Calculated properties

B20 RuGe (space group P213), -3% [001] uniaxial strain by PET-OMat-S (machine-learned potential) → atomic volume 14.5 A^3/atom
WHf3Se8 (space group P-6m2) by r2SCAN+rVV10 → lowest zone-centre optic mode frequency (negative when imaginary) 11.42 cm⁻¹
Rb2ZnO2 (space group I4/mmm) by OFR2 → average electron effective mass 0.55 m0
In5AlAs6 (space group P-4m2) by HSE06 hybrid DFT → computed band gap Eg 0.71 eV
BiInO3 (space group Pna21), +2.4% biaxial strain in the (001) plane, other dimensions held by r2SCAN meta-GGA (remark: without LO-TO splitting) → highest-frequency Γ mode without LO–TO splitting 561 cm⁻¹
TlSbF4 (space group C2), +2% biaxial strain in the (001) plane by HISS → computed direct gap Eg,dir 5.854 eV
IrCo (space group Fddd) by DFT-LDA → average DOS within approximately ±0.4 eV of the Fermi level 1.416 states/eV per atom, spin polarisation in the vicinity of the Fermi level -12.37 %, largest local spin magnetic moment μ_spin 0.788 Bohr magnetons
NbRu2Al (space group Fm-3m) by r2SCAN meta-GGA → unit cell dimension a 6.154 Å, ρ 9.177 g/cm³, average distance from each atom to its closest neighbor 2.665 Å, shortest Ru–neighbor distance in the first coordination shell 2.665 Å, maximum first-shell Ru–neighbour separation r_max 2.665 Å; vs experiment: a = 6.135 Å (diffraction)
KAuC2 (space group P42/mmc), (001) biaxial strain, ε = -1.2% by DFT (PBEsol) → static k value 9.4
SrCa3Cl8 (space group Pm-3m) by r2SCAN meta-GGA → average electron effective mass 0.77 m0
BaAu2ZnGa (space group I-4m2) by vdW-DF-cx → lowest zone-centre optic mode frequency (negative when imaginary) 59.32 cm⁻¹
ReRh2 (space group Immm) by r2SCAN meta-GGA (remark: without LO-TO splitting) → highest-frequency Γ mode without LO–TO splitting 245 cm⁻¹